Computed values

- eitelite Na$_{2}$MgC$_{2}$O$_{6}$: LAK elastic stiffness constant C$_{33}$ 118 GPa, elastic stiffness constant C$_{44}$ 28.3 GPa, elastic stiffness constant C$_{66}$ 74.3 GPa
- CdBiO$_{2}$Cl (P2$_{1}$/m, no. 11): BEEF-vdW unit-cell parameter a 6.448 Å, b 4.284 Å, c lattice constant 7.683 Å, beta 96.14 deg; vs experiment: a = 7.588, b = 4.14, c = 6.059 Å (293 K, powder X-ray diffraction, on the paper's own axes)
- OsO$_{4}$ (C2/c, no. 15): DFT (r2SCAN) binding energy per atom relative to free atoms 4.92 eV/atom
- LaRh (Cmcm): r2SCAN+D3 heat of formation -0.76 eV/atom; vs experiment: formation enthalpy -113 kJ/mol (298 K, high temperature calorimetry)
- sinoite (Si$_{2}$ON$_{2}$): BLYP polycrystalline shear modulus G 96.7 GPa, polycrystalline elastic modulus E 237 GPa, Poisson's ratio (polycrystalline average) 0.223, elastic stiffness constant C$_{11}$ 319 GPa, elastic stiffness constant C$_{12}$ 92.4 GPa, elastic stiffness constant C$_{13}$ 59.6 GPa; vs experiment: shear modulus 92 GPa (ceramic, hot-pressed), Young's modulus 222 GPa (ceramic, hot pressed with 5 wt% MgO, 99% dense), Poisson's ratio 0.2 (ceramic, extrapolated to zero porosity, MgO additive, ultrasonic phase comparison)
- hexagonal close-packed Ru: rVV10 polycrystalline shear modulus G 186 GPa, polycrystalline elastic modulus E 461 GPa, Poisson's ratio (polycrystalline average) 0.241, elastic stiffness constant C$_{11}$ 539 GPa, elastic stiffness constant C$_{12}$ 173 GPa, elastic stiffness constant C$_{13}$ 160 GPa; vs experiment: shear modulus 172 GPa, Young's modulus 417 GPa (cph), Poisson's ratio 0.25 (hcp), C11 562.6 GPa (hcp, single crystal, 298 K), C12 188 GPa, C13 168.2 GPa (hcp, single crystal, 298 K)
- CaB$_{6}$ (Pm-3m, no. 221): r2SCAN+D3 unit-cell parameter a 4.122 Å; vs experiment: a = 4.151 Å (cubic)
- n = 2 Ruddlesden–Popper Ti$_{2}$Sr$_{3}$O$_{7}$, at the r²SCAN equilibrium geometry: DD-RSH-CAM with spin-orbit coupling computed band gap 4.62 eV; vs experiment: band gap 3.2 eV (layered perovskite)
- OsO2 (P42/mnm): optB86b-vdW heat of formation -1.05 eV/atom; vs experiment: formation enthalpy -295 kJ/mol (tetragonal, 298 K)
- beta-MoMgO$_{4}$: r2SCAN+rVV10 binding energy per atom relative to free atoms 5.71 eV/atom
- CeOs4P12 (Im-3): vdW-DF2 total magnetic moment per atom 0.00 μB/atom
- GaGd$_{4}$SbS$_{9}$ (Aea2, no. 41): DFT (PBE) atomic volume 22.8 A^3/atom; vs experiment: volume 22.16 Å³/atom (293 K, diffraction)
- Ag (Fm-3m): HSE06+D3 elastic stiffness constant C$_{33}$ 141 GPa, elastic stiffness constant C$_{44}$ 61.3 GPa, elastic stiffness constant C$_{66}$ 61.3 GPa; vs experiment: C44 46.1 GPa (A1, single crystal, 298 K, adiabatic)
- AuYGe (P6$_{3}$mc, no. 186): MS2 longitudinal sound velocity 4.24 km/s, shear-wave speed 2.35 km/s, Debye temperature θ$_{D}$ 284 K; vs experiment: Debye temperature 289 K (calorimetric, T^3 term of the low-temperature specific heat)
- Co$_{3}$CeB$_{2}$ (P6/mmm, no. 191): r2SCAN+D4 spin moment at the Ce site 0.53 μ_B, spin moment at the Co site 0.71 μ_B
- AlB2-type ScB2 (P6/mmm): BLYP polycrystalline shear modulus G 179 GPa, polycrystalline elastic modulus E 404 GPa, Poisson's ratio (polycrystalline average) 0.127, elastic stiffness constant C$_{11}$ 465 GPa, elastic stiffness constant C$_{12}$ 51.0 GPa, elastic stiffness constant C$_{13}$ 61.2 GPa; vs experiment: Young's modulus 480 GPa (experiment quoted from Levchenko et al.)
- V$_{3}$LiO$_{8}$ (P2$_{1}$/m, no. 11): DFT-LDA highest Γ phonon frequency (with NAC) 1055 cm⁻¹
- K2O2 (Cmce): B3LYP atomic volume 19.6 A^3/atom; vs experiment: volume 19.10 Å³/atom (diffraction)
- hexagonal MnYO$_{3}$ (P6$_{3}$cm, no. 185): HSEsol atomic volume 12.0 A^3/atom; vs experiment: volume 12.37 Å³/atom (180 K, diffraction)
- Mn$_{2}$Sc Laves phase: DFT-LDA unit-cell parameter a 4.774 Å, c lattice constant 7.853 Å; vs experiment: a = 5.033, c = 8.278 Å (MgZn2 type (C14))
- NbSmO$_{4}$ (C2/c, no. 15): DFT-LDA heat of formation -3.48 eV/atom
- M'-TaYO$_{4}$: SCAN heat of formation -3.56 eV/atom; vs experiment: formation enthalpy -2067 kJ/mol (M' monoclinic, powder, 298 K, oxide melt solution calorimetry with literature oxide enthalpies)
- ilmenite TiNiO$_{3}$: r2SCAN+rVV10 (remark: the highest polar mode's) ν$_{TO}$(Γ) 679 cm⁻¹
- half-Heusler BiPtLu (F-43m, no. 216): OFR2 atomic volume 23.8 A^3/atom